When the (110) surface of RhPd5 (space group P4/mmm) (3.9 Å film) is calculated with DFT-r2SCAN, the computed band gap is 0.00 eV.

When the (010) face of Zr<sub>6</sub>C<sub>5</sub>O (space group C2/m, No. 12) (4.9 Å film) is calculated with DFT-HSE06, the computed band gap is 0.00 eV.

We ran DFT (LDA) on the (11-20) face of Ti<sub>2</sub>GaC (space group R-3m, No. 166) (6.1 Å film) and found that its computed band gap is 0.00 eV.

When Ba<sub>4</sub>Sr<sub>2</sub>N<sub>3</sub>H<sub>3</sub> (space group C2/m, No. 12) is calculated with DFT-HSE06, the computed band gap is 2.57 eV.

When the (010) face of BaCaZnAs<sub>2</sub> (space group Cmc2<sub>1</sub>, No. 36) (8.5 Å film) is calculated with mBEEF, the computed band gap is 0.66 eV.

When trigonal Na3InCl6 (space group P-31c) is calculated with DFT-HSE06, the computed band gap is 5.36 eV.

We ran DFT-HSE06 on the (11-20) RbLaS2 surface (space group R-3m) (film thickness 8.5 Å) and found that its computed band gap is 3.48 eV. Measurements on RbLaS2 (R-3m) find an optical gap of 3.84 eV (at room temperature, from photoluminescence excitation spectra, on an Eu-doped single crystal).

We ran r2SCAN+SOC on Y<sub>3</sub>Ag<sub>2</sub>In (space group P4/mmm, No. 123) and found that its computed band gap is 0.00 eV.

When the (100) surface of Au2AgIn (space group I-4m2) (6.1 Å film) is calculated with HSEsol+SOC, the computed band gap is 0.00 eV.

When the (100) face of NbIr<sub>2</sub>Cu (space group I4/mmm, No. 139) (5.9 Å film) is calculated with DFT-r2SCAN, the computed band gap is 0.00 eV.

When the (110) face of Sc<sub>5</sub>PtIn<sub>4</sub> (space group P4/mmm, No. 123) (9.2 Å film) is calculated with DFT-HSE06, the computed band gap is 0.00 eV.

We ran DFT-HSE06 on Sc2HfZr2Co2 (space group P1) and found that its computed band gap is 0.00 eV.

We ran r2SCAN+SOC on the (110) face of Pd<sub>2</sub>AuBi (space group Fm-3m, No. 225) (4.6 Å film) and found that its computed band gap is 0.00 eV.

When PuGe<sub>3</sub> (space group Pm-3m, No. 221) is calculated with DFT-r2SCAN (remark: not the ground state), the computed band gap is 0.00 eV.

We ran HISS on the (100) surface of FePd2Cu (space group I4/mmm) (9.7 Å film) and found that its computed band gap is 0.00 eV.

When the (101) face of SrY<sub>4</sub>In<sub>5</sub> (space group P4/mmm, No. 123) (11.1 Å film) is calculated with HSE12s, the computed band gap is 0.00 eV.